tetragonal Au2 Hg1 Sn1 Te4 (#121) by optB88-vdW (remark: without LO-TO splitting) => maximum zone-center phonon frequency (no LO-TO splitting) 165 cm⁻¹
Cu-Ir-Sn compound Cu<sub>3</sub>Ir<sub>4</sub>Sn<sub>2</sub> (P-3m1), on the lattice of Cu3Ir4Ge2 by r²SCAN (remark: without LO-TO splitting) => maximum zone-center phonon frequency (no LO-TO splitting) 264 cm⁻¹
Y-Ru-Ni-Zn compound Y<sub>2</sub>RuNiZn (Imm2), -2% biaxial strain in the (001) plane by r²SCAN (remark: without LO-TO splitting) => maximum zone-center phonon frequency (no LO-TO splitting) 210 cm⁻¹
Cs-Sn-Bi compound CsSn<sub>4</sub>Bi<sub>3</sub> (P4/mmm) by HSE06 (remark: without LO-TO splitting) => maximum zone-center phonon frequency (no LO-TO splitting) 144 cm⁻¹
NaCl-type SnSe, -4.5% uniaxial strain along [111], other dimensions held by LDA (remark: without LO-TO splitting) => maximum zone-center phonon frequency (no LO-TO splitting) 83 cm⁻¹
N2 Si1 Zn1 (R3m) by PBEsol (remark: without LO-TO splitting) => maximum zone-center phonon frequency (no LO-TO splitting) 1005 cm⁻¹
copper mercury lead sulfide (Cu<sub>2</sub>HgPbS<sub>4</sub>) (I-42m), at 2 GPa by r²SCAN (remark: without LO-TO splitting) => maximum zone-center phonon frequency (no LO-TO splitting) 309 cm⁻¹
lanthanum copper tin sulfide (LaCuSnS<sub>3</sub>) (P2<sub>1</sub>/m) by r²SCAN (remark: doubtful: it relaxed to a cell whose proportions differ from the given one's by over 8%; without LO-TO splitting) => maximum zone-center phonon frequency (no LO-TO splitting) 302 cm⁻¹
cinnabar-type HgSe (P3<sub>2</sub>21), +3% biaxial strain in the (11-20) plane, other dimensions held by LDA (remark: without LO-TO splitting) => maximum zone-center phonon frequency (no LO-TO splitting) 210 cm⁻¹; vs observed: unstrained HgSe (F-43m): highest zone-centre phonon 132 cm⁻¹ (far-infrared reflectivity)
Ag1 Au1 C2 Ir2 Lu4 (I4/mmm), +3.38% shear strain between [100] and [001] by MACE-MPA-0 (machine-learned potential) (remark: without LO-TO splitting) => maximum zone-center phonon frequency (no LO-TO splitting) 906 cm⁻¹
Ta-Mo compound TaMo<sub>8</sub> (I4/mmm), +0.75% shear strain between [001] and [100] by EAM (force field) (remark: without LO-TO splitting) => maximum zone-center phonon frequency (no LO-TO splitting) 252 cm⁻¹
N1 Se1 Ti1 Zr1 (R3m) by PBEsol (remark: without LO-TO splitting) => maximum zone-center phonon frequency (no LO-TO splitting) 505 cm⁻¹
Lu1 N1 O1 Zn1 (Pmma) by r²SCAN (remark: without LO-TO splitting) => maximum zone-center phonon frequency (no LO-TO splitting) 551 cm⁻¹
Mg1 S4 Te1 Zn4 (R3m) by r²SCAN (remark: without LO-TO splitting) => maximum zone-center phonon frequency (no LO-TO splitting) 382 cm⁻¹
Ge1 Sb1 Se3 (R-3) by SevenNet-l3i5+D3(BJ) (machine-learned potential) (remark: without LO-TO splitting) => maximum zone-center phonon frequency (no LO-TO splitting) 288 cm⁻¹
actinium lutetium sulfide (AcLuS<sub>3</sub>) (Cmcm), on the lattice of AcLuSe3 by HSE06 (remark: without LO-TO splitting) => maximum zone-center phonon frequency (no LO-TO splitting) 286 cm⁻¹
Ge1 Hf2 Si2 V1 (Cmmm) by r²SCAN (remark: without LO-TO splitting) => maximum zone-center phonon frequency (no LO-TO splitting) 356 cm⁻¹
Mg2C3 (Pnnm), -1.2% biaxial strain in the (001) plane by r²SCAN (remark: without LO-TO splitting) => maximum zone-center phonon frequency (no LO-TO splitting) 1769 cm⁻¹
Au-Ag-In compound Au<sub>3</sub>Ag<sub>2</sub>In (P-6m2) by HSE06 (remark: without LO-TO splitting) => maximum zone-center phonon frequency (no LO-TO splitting) 156 cm⁻¹
As3 Ga1 In4 Sb2 (R3m) by r²SCAN (remark: without LO-TO splitting) => maximum zone-center phonon frequency (no LO-TO splitting) 222 cm⁻¹
Ca-La-Y-Zn compound CaLaYZn (I4/mmm) by PBEsol (remark: without LO-TO splitting) => maximum zone-center phonon frequency (no LO-TO splitting) 175 cm⁻¹
tantalum iridium silicide (TaIrSi) (F-43m) by BEEF-vdW (remark: without LO-TO splitting) => maximum zone-center phonon frequency (no LO-TO splitting) 277 cm⁻¹
Zr4RhGa (I422) by PBEsol (remark: without LO-TO splitting) => maximum zone-center phonon frequency (no LO-TO splitting) 249 cm⁻¹
VMo (Pm-3m) by PET-OMAD-S (machine-learned potential) (remark: without LO-TO splitting) => maximum zone-center phonon frequency (no LO-TO splitting) 301 cm⁻¹
InSb (P42/mnm) by PET-OMAD-S (machine-learned potential) (remark: without LO-TO splitting) => maximum zone-center phonon frequency (no LO-TO splitting) 186 cm⁻¹; vs observed: InSb (zinc blende, F-43m): highest zone-centre phonon 180 cm⁻¹ (Raman spectroscopy)
gallium nitride (GaN), +2.4% uniaxial strain along [1-100] by r²SCAN (remark: without LO-TO splitting) => maximum zone-center phonon frequency (no LO-TO splitting) 689 cm⁻¹; vs observed: unstrained GaN (P63mc): highest zone-centre phonon 692 cm⁻¹ (300 K, inelastic x-ray scattering)
tantalum tungsten niobium carbide (Ta<sub>2</sub>WNbC<sub>2</sub>) (Pm) by PET-OMat-S (machine-learned potential) (remark: without LO-TO splitting) => maximum zone-center phonon frequency (no LO-TO splitting) 664 cm⁻¹
Si1 Te1 (Cmc2<sub>1</sub>) by rVV10 (remark: without LO-TO splitting) => maximum zone-center phonon frequency (no LO-TO splitting) 474 cm⁻¹
LiAg3I4 (I-42m) by PBEsol+D3 (remark: without LO-TO splitting) => maximum zone-center phonon frequency (no LO-TO splitting) 320 cm⁻¹
ordered HgS<sub>0.2</sub>Se<sub>0.8</sub> (R3m) by Stillinger-Weber (force field) (remark: without LO-TO splitting) => maximum zone-center phonon frequency (no LO-TO splitting) 335 cm⁻¹
O9 Se4 (R-3), -1% biaxial strain in the (0001) plane by r2SCAN+D3(BJ) (remark: without LO-TO splitting) => maximum zone-center phonon frequency (no LO-TO splitting) 831 cm⁻¹
VBrCl (P3m1) by rVV10 (remark: not the ground state; without LO-TO splitting) => maximum zone-center phonon frequency (no LO-TO splitting) 247 cm⁻¹